Calculations on YAuCuSi2 (I-4m2, #119) with PET-OMAD-S (machine-learned potential) yield a shear modulus (Hill average) of 57.97 GPa, a Young's modulus (Hill average) of 150.0 GPa, an elastic constant C11 of 193.5 GPa, an elastic constant C12 of 59.20 GPa, an elastic constant C13 of 95.16 GPa and an elastic constant C33 of 213.5 GPa.
With PBEsol, we obtain for the (001) facet of CuSn2 (Pnma, #62) (film thickness 17.6 Å) a work function of 4.41 eV.
Calculations on the (100) surface of Pd4AuIn (C2/m) (16.8 Å film) with r2SCAN+SOC (remark: doubtful) yield a density of states within about 0.2 eV of the Fermi level of 0.455 states/eV per atom.
Calculations on Sc2NO (R-3m, #166) with PBEsol yield a density of states within about 0.4 eV of the Fermi level of 0.254 states/eV per atom.
Calculations on MgV2Cl6 (C2/m) with SCAN+rVV10 (remark: not the ground state; doubtful: it includes the strain energy of another functional's geometry) yield an energy of formation of -1.91 eV per atom.
Calculations on Be3HgMg2Te6 (Cm, #8) with PBEsol (remark: doubtful) yield a mean electron mass of 0.40 electron masses.
With PBEsol, we obtain for Ta5VFeIr (Pmm2, #25) a volume of 15.8 Å³ per atom.
With MS0, we obtain for the (10-10) facet of Y3Ir2AgIn3 (P-62m, #189) (film thickness 19.7 Å) a work function of 3.35 eV.
Calculations on a neutral P vacancy (site 3 of 5) in AlB5P5As (Pm, #6) (pure-element reservoirs, 24-atom supercell) with SevenNet-l3i5 (machine-learned potential) (remark: doubtful: the cell, or its vacuum, may be too small for this result) yield a defect formation energy of 3.58 eV.
With r2SCAN+rVV10, we obtain for a neutral Ca interstitial in CaZn4Si3 (P4/mmm, #123) (pure-element reservoirs, 32-atom supercell) a defect formation energy of 1.03 eV.
Calculations on a P-on-O substitution (next to 3 V) in CaV2O5 (P2_1/m, #11) (1 out of 20) with DD-RSH-CAM yield a computed widest gap near the Fermi level of 3.145 eV, a computed gap between filled and empty levels of 3.145 eV, a net spin moment of the cell of 1 μB and a largest spin moment on one atom of 0.826 μB.
With HSE06, we obtain for an Ag-on-Sn substitution in 1T-SnSe2 (P-3m1, #164) (1 out of 9) a computed widest gap near the Fermi level of 0.759 eV and a computed gap between filled and empty levels of 0.000 eV. In the lab, undoped SnSe2 (P-3m1) shows an optical gap of 1.21 eV (300 K, piezoreflectance).
With rev-vdW-DF2, we obtain for a Bi-on-Al substitution (site 2 of 2) in D022 TiAl3 (1 out of 27) (remark: doubtful: it includes the strain energy of another functional's geometry) a substitution energy of 1.35 eV.
Calculations on the (010) facet of GaAlS3 (Pnma, #62) (film thickness 3.6 Å) with HSE06 yield a computed band gap of 3.81 eV.
Calculations on Rh2Pt7 (P-31m, #162) with PBEsol yield a lowest optical phonon at the zone centre (negative if imaginary) of 77.20 cm⁻¹.
Calculations on Mg2Ge2PSb2As (C2) with HSE06 yield a volume of 26.9 Å³ per atom.
With PET-OMat-S (machine-learned potential), we obtain for a Pb-on-Al substitution in Zr6AlC4 (P2_1/m, #11) (1 out of 4) a substitution energy of 0.49 eV.
Calculations on the (100) facet of Y3Fe2B2N3 (I4/mmm, #139) (film thickness 5.1 Å) with PBEsol yield a work function of 3.34 eV.
With r2SCAN+D4+SOC, we obtain for a Tl-on-Hg substitution in AgHg2GaTe4 (I-42m, #121) (1 out of 8) (remark: doubtful: it includes the strain energy of another functional's geometry) a substitution energy of 0.60 eV.
With PBEsol, we obtain for Sr3AsP (P3m1, #156) a mean electron mass of 0.44 electron masses.
With MS-B86bl, we obtain for neutral vanadium on the Mo site in V2MoCr (Fm-3m, #225) (32-site supercell) a density of states within about 0.4 eV of the Fermi level of 1.040 states/eV per atom.
With r2SCAN, we obtain for V3Mo2Sn (Cmmm) a mean distance from V to its 8 nearest neighbours of 2.704 Å.
Calculations on the (010) facet of Zr2Mo3Ge4 (P2_1/c, #14) (film thickness 10.2 Å) with HSEsol (remark: doubtful: it includes the strain energy of another functional's geometry) yield a surface energy of 2.13 J/m².
With r2SCAN, we obtain for a Sc-on-Nb substitution in NbIr (P4/mmm, #123) (1 out of 16) a lattice constant a of 2.876 Å, a lattice constant c of 3.844 Å, a mean distance from the doped site to its 12 nearest neighbours of 2.860 Å and a change in volume per atom of 0.396 %.
With HSE06, we obtain for a Re-on-Ru substitution in double perovskite NaLa2RuO6 (1 out of 4) (remark: not the ground state) a substitution energy of -1.91 eV.
With r2SCAN, we obtain for a neutral In vacancy in La2Zn2In (P4/mbm, #127) (30-site supercell) a mean outward shift of the defect site's first shell of neighbours of 0.074 Å and a largest shift of a host atom of 0.079 Å.
With HSE06+D3(BJ), we obtain for a two-dimensional structure of Mn2CoO6 (C2/m, #12) (1 ML) (remark: not the ground state) an ionization potential of 9.65 eV.
Calculations on Co substituting for Ti (6-fold site) in TiO (P-62m) (1 in 18) with r2SCAN+rVV10 (remark: doubtful: it includes the strain energy of another functional's geometry) yield a substitution energy of 4.08 eV.
With r2SCAN, we obtain for an Au-on-vanadium substitution in tetragonal ZnV2O4 (1 out of 8) (remark: not the ground state) a lattice constant a of 5.998 Å, a lattice constant c of 8.434 Å, a mean distance from the doped site to its 6 nearest neighbours of 2.413 Å and a change in volume per atom of 3.152 %.
With HSE06+D3(BJ), we obtain for a P-on-Si substitution (next to 1 Si and 3 Te) in Si2Te2I (P-1, #2) (1 out of 12) a computed gap between filled and empty levels of 0.780 eV, a net spin moment of the cell of 1 μB and a largest spin moment on one atom of 0.245 μB.
With HSE06, we obtain for a Br-on-Se substitution in Cu2HgSnSeTe3 (Cm, #8) (1 out of 4) (remark: doubtful: it includes the strain energy of another functional's geometry) a substitution energy of 0.49 eV.
With r2SCAN, we obtain for WMo11 (Immm, #71) a density of states within about 0.4 eV of the Fermi level of 0.585 states/eV per atom.